DFT results

## Ta3BeB5 (Amm2), (106) surface
r2SCAN results
surface energy per unit area: 2.25 J m⁻²

## Na2HfTeO6 (P-31c)
r2SCAN results
modulus of rigidity: 36.8 GPa
Young's modulus of elasticity: 96 GPa

## CuV2O6 (P21/c)
HSE06 results
calculated band gap E_g: 3.58 eV

## Ti2O3 (C2/c)
r2SCAN+U results
formation energy per atom: -3.13 eV atom⁻¹
measured: Ti2O3 (R-3c): formation enthalpy -1521 kJ/mol, or -3.153 eV/atom (298 K, Kubaschewski thermochemical tables)

## cubic LiCuAl₂ (Fm-3m, no. 225)
r2SCAN results
ρ: 3.86 g/cc
E_hull (compound itself excluded from the hull): 45 meV per atom
cohesion energy: 3.36 eV atom⁻¹
electronic density of states at the Fermi level N(E_F): 0.20 per eV per atom

## Na2MgO2 (Immm)
r2SCAN results
formation energy per atom: -1.83 eV atom⁻¹

## monoclinic Cs₃BiO (Cm, no. 8)
HSE06 results
calculated band gap E_g: 1.08 eV

## monoclinic SrPH (P2₁/m, no. 11)
HSEsol results
calculated band gap E_g: 1.27 eV

## cubic Th₃W₄N₁₂ (Im-3, no. 204)
r2SCAN results
ρ: 10.76 g/cc
E_hull (compound itself excluded from the hull): 103 meV per atom
cohesion energy: 6.65 eV atom⁻¹
electronic density of states at the Fermi level N(E_F): 0.07 per eV per atom

## K3NbO3(O2) (Pnma), (011) surface
r2SCAN results
surface energy per unit area: 0.29 J m⁻²

## LiY2AsO6 (P21/c)
HSE06 results
calculated min. direct gap: 6.58 eV
calculated band gap including spin-orbit coupling: 6.39 eV

## rhombohedral Ni₂GeTe (R3m, no. 160)
r2SCAN results
modulus of rigidity: 35 GPa
Young's modulus of elasticity: 90 GPa

## Pr5As2O10Cl (C2/m)
HSE06 results
remark: 4f levels left out
calculated band gap E_g: 4.43 eV

## 2H-moly disulfide (P6₃/mmc, no. 194)
r2SCAN+rVV10 results
ρ: 4.90 g/cc
E_hull (compound itself excluded from the hull): -257 meV per atom
cohesion energy: 5.02 eV atom⁻¹
measured: density 4.9 g/cm³ (molybdenite), cohesive energy 5.13 eV per atom (heats of formation)

## AcPdTl (P63/mmc)
r2SCAN results
volume: 27.4 Å3/atom

## monoclinic Ni₂GaSi (P2₁/m, no. 11), (10-2) surface, no spin
PBEsol results
surface energy per unit area: 1.77 J m⁻²

## triclinic Cu₁₅Mg₈GaSi₈Se₂₄S₈ (P1, no. 1)
r2SCANh results
formation energy per atom: -0.72 eV atom⁻¹

## tetragonal LiZnGeVN₄ (I-4, no. 82)
r2SCAN+rVV10 results
formation energy per atom: -0.67 eV atom⁻¹

## tetragonal Ca₄HfN₄ (I-42m, no. 121)
r2SCANh results
volume: 21.3 Å3/atom

## triclinic Ag₁₆BiB₁₅O₃₂ (P1, no. 1)
r2SCANh results
calculated band gap E_g: 2.54 eV

## orthorhombic copper vanadium selenide (Fmm2, no. 42)
the study of doping limits (r2SCAN, against HSE06's band edges) results
n-type doping limit below the conduction band minimum: 0.46 eV
p-type doping limit above the VBM: -0.13 eV

## hexagonal KTi₃Mo₁₀S₂₆ (P-6, no. 174)
r2SCAN results
ρ: 3.30 g/cc
E_hull (compound itself excluded from the hull): 77 meV per atom
cohesion energy: 4.76 eV atom⁻¹
electronic density of states at the Fermi level N(E_F): 0.16 per eV per atom

## tetragonal Sc₄Ir₃Sn (P4/mmm, no. 123)
PBEsol results
bulk modulus: 148 GPa

## trigonal PdAu₂ (P-3m1, no. 164), (01-12) surface
r2SCAN results
surface energy per unit area: 1.19 J m⁻²

## tetragonal SmNi₃Ge₃ (I4/mmm, no. 139)
r2SCAN results
bulk modulus: 136 GPa

## trigonal Cs₂KCu₄₄Ag₆ (P3, no. 143)
r2SCAN results
formation energy per atom: 0.04 eV atom⁻¹

## BeAl2SnN4 (I-42m), (112) surface
r2SCAN results
remark: may be polar
surface energy per unit area: 2.58 J m⁻²

## wurtzite gallium mononitride (P6₃mc, no. 186), interstitial H atom (Hᵢ)
the study of a defect (r2SCAN, against HSE06's band edges) results
formation energy of the defect with the Fermi level at mid-gap, under growth conditions that favour it: 1.91 eV

## tetragonal Ta₂Ru₂SnTe (I-42d, no. 122)
r2SCAN results
formation energy per atom: -0.35 eV atom⁻¹

## TlDy4In3Se8 (P-6m2)
r2SCAN+rVV10 results
ρ: 6.80 g/cc
E_hull (compound itself excluded from the hull): 30 meV per atom

## orthorhombic RbTaNb₁₂O₃₃ (Pmmm, no. 47)
r2SCAN results
total magnetic moment per atom: 0.00 μB/atom

## rhombohedral In₄TeSe₃ (R3m, no. 160)
r2SCAN+rVV10 results
volume: 31.2 Å3/atom